Computed values

Ta3Nb3Pt2 in Pmm2, orthorhombic by r2SCAN+D3(BJ)-ATM => density of states within about 0.2 eV of the Fermi level 1.134 states/eV per atom
Sr2InO4 in I4/mmm, tetragonal by HSE06 => density of states within about 0.2 eV of the Fermi level 0.368 states/eV per atom, shear modulus (Hill average) 51.88 GPa, Young's modulus (Hill average) 134.2 GPa, elastic constant C11 191.9 GPa, elastic constant C12 48.74 GPa, elastic constant C13 72.35 GPa
Ru3As2 in P-3m1, trigonal, keeping the Ru3P2 lattice by optB86b-vdW => density of states within about 0.2 eV of the Fermi level 0.540 states/eV per atom
TiV4AlC2 in P-6m2, hexagonal by WC => density of states within about 0.2 eV of the Fermi level 0.929 states/eV per atom
MgPt6Al in P4/mmm, tetragonal by PBEsol => density of states within about 0.2 eV of the Fermi level 0.691 states/eV per atom, shear modulus (Hill average) 98.03 GPa, Young's modulus (Hill average) 257.7 GPa, elastic constant C11 318.3 GPa, elastic constant C12 186.8 GPa, elastic constant C13 187.5 GPa
WVSiGe3 in Cm, monoclinic by LDA => density of states within about 0.2 eV of the Fermi level 0.358 states/eV per atom
AgIn in P4/nmm, tetragonal by PBEsol => density of states within about 0.2 eV of the Fermi level 0.402 states/eV per atom, Drude plasma energy (mean over directions) 9.214 eV, Drude plasma energy (in the basal plane) 9.640 eV, Drude plasma energy (along c) 8.296 eV, resistivity times mean free path, ρλ (mean over directions) 7.780 10⁻¹⁶ Ω m², resistivity times mean free path, ρλ (in the basal plane) 7.086 10⁻¹⁶ Ω m²
In in Cmcm by BEEF-vdW => density of states within about 0.2 eV of the Fermi level 0.464 states/eV per atom, Drude plasma energy (mean over directions) 10.06 eV, resistivity times mean free path, ρλ (mean over directions) 7.381 10⁻¹⁶ Ω m²; vs experimental value: In (I4/mmm): plasma energy 10.9 eV (unrestricted Drude plus two-Lorentz fit)
indium bismuthide in P4/nmm, tetragonal, +1.5% [100]/[001] shear strain by r²SCAN (remark: doubtful: it relaxed to a cell whose proportions differ from the given one's by over 8%) => density of states within about 0.2 eV of the Fermi level 0.246 states/eV per atom, mean Fermi velocity 6.466 10⁵ m/s, energy relative to the unstrained cell 0.472 meV/atom, shear stress 0.305 GPa
NbCuAl in P4/nmm by WC => density of states within about 0.2 eV of the Fermi level 0.565 states/eV per atom
Heusler MnNi2Al by r²SCAN => density of states within about 0.2 eV of the Fermi level 0.667 states/eV per atom, mean Fermi velocity 4.361 10⁵ m/s, spin polarisation near the Fermi level -50.35 %, largest spin moment on one atom 3.744 μB
HfTaIn4 in P4/mmm, +1% biaxial strain in the (001) plane by WC+SOC => density of states within about 0.2 eV of the Fermi level 0.492 states/eV per atom
SrCuGa in P4/nmm, tetragonal by PBEsol => density of states within about 0.2 eV of the Fermi level 0.718 states/eV per atom, shear modulus (Hill average) 19.76 GPa, Young's modulus (Hill average) 50.87 GPa, elastic constant C11 96.05 GPa, elastic constant C12 7.73 GPa, elastic constant C13 27.45 GPa
AlBNP in Pmm2, orthorhombic, -2.4% strain applied along the [001] axis by HISS => density of states within about 0.2 eV of the Fermi level 0.130 states/eV per atom
titanium monoboride in Cmcm, orthorhombic by rSCAN => density of states within about 0.2 eV of the Fermi level 0.482 states/eV per atom, mean Fermi velocity 4.100 10⁵ m/s
BaAgSnSb in Cmcm, orthorhombic, keeping the BaCuSnSb lattice by rMS-RPBEl => density of states within about 0.2 eV of the Fermi level 0.341 states/eV per atom
V6WSn in Pm-3, cubic by r2SCAN+SOC => density of states within about 0.2 eV of the Fermi level 0.828 states/eV per atom
Al2ScPd2 in C2/m, monoclinic by PBEsol => density of states within about 0.2 eV of the Fermi level 0.396 states/eV per atom, shear modulus (Hill average) 54.97 GPa, Young's modulus (Hill average) 142.8 GPa, Drude plasma energy (mean over directions) 4.013 eV, resistivity times mean free path, ρλ (mean over directions) 16.40 10⁻¹⁶ Ω m², Poisson's ratio (Hill average) 0.298
PbCd2SeTe2 in P3m1 by rVV10 => density of states within about 0.2 eV of the Fermi level 0.166 states/eV per atom
Tl in P63/mmc by LDA => density of states within about 0.2 eV of the Fermi level 0.393 states/eV per atom, mean Fermi velocity 12.06 10⁵ m/s
CoGeN2 in P6_3/mmc, hexagonal by N12 => density of states within about 0.2 eV of the Fermi level 0.732 states/eV per atom
W2P in I4/mcm, tetragonal, keeping the W2B lattice by r²SCAN => density of states within about 0.2 eV of the Fermi level 0.504 states/eV per atom
HfCu in P4/nmm by r²SCAN => density of states within about 0.2 eV of the Fermi level 0.511 states/eV per atom, mean Fermi velocity 4.846 10⁵ m/s
Pt3Ni2In in P4/mmm, tetragonal by HSE06 (remark: doubtful: the run may have ended in a false, metastable or unconverged electronic or spin state) => density of states within about 0.2 eV of the Fermi level 0.263 states/eV per atom, spin polarisation near the Fermi level -29.74 %